Computed values

O-site F in cesium gold oxide (CsAuO) (space group I4/mmm) (dopant: F, 8.33%) was studied in r2SCAN+D3(BJ)-ATM, where its net μ_spin per cell equals 1 μB and its highest spin moment of any atom equals 0.156 μB.
As measured, Ge (Fd-3m) has a volume of 22.63 Å³/atom (diffraction). Within GFN1-xTB (tight binding), diamond-cubic Ge (space group Fd-3m) is found to have a cell volume per atom of 24.4 Å^3/atom.
A neutral Co vacancy in LiSr2CoN2 (space group P42/mnm) (24-atom cell) was studied in DFT-LDA (remark: doubtful: the moment doesn't fit the electron count, so bands are partly filled on this k-mesh), where its net μ_spin per cell equals 6.31 μB and its highest spin moment of any atom equals 1.575 μB.
A neutral C interstitial in rock-salt TaC (space group Fm-3m) (32-atom cell) was studied in DFT (PBEsol), where its mean density of states in a window of roughly ±0.4 eV centred on E_F equals 0.292 states/eV per atom.
Within r2SCAN+SOC, a (010)-oriented surface of PdPtGeSi (space group Pmc21) (6.1-Å-thick slab) is found to have a mean density of states in a window of roughly ±0.2 eV centred on E_F of 0.418 states/eV per atom.
Within r2SCAN meta-GGA, N-site Si (next to 3 Al and 1 In) in indium aluminum nitride (InAlN2) (space group Cm) (ε_biaxial = +1%, strain plane (10-10) in the ordered-cell basis, doping level 1/16) (remark: doubtful: it includes the strain energy of another functional's geometry) is found to have an energy of substitution of 4.75 eV.
Within SCAN, Zr2SiGeO8 (space group C2) is found to have a computed largest spacing between adjacent energy levels near the Fermi level of 4.651 eV and a computed occupied-unoccupied gap of 4.651 eV.
Within PET-OMat-S (machine-learned potential), the La-Sc compound La3Sc (space group P63/mmc) is found to have an arithmetic mean of the Voigt and Reuss shear moduli of 11.41 GPa, an isotropic Young's modulus in the Voigt–Reuss–Hill (VRH) scheme of 29.95 GPa, a stiffness matrix element C11 of 41.10 GPa, a stiffness matrix element C12 of 15.51 GPa, a stiffness matrix element C13 of 19.48 GPa and a stiffness matrix element C33 of 51.34 GPa.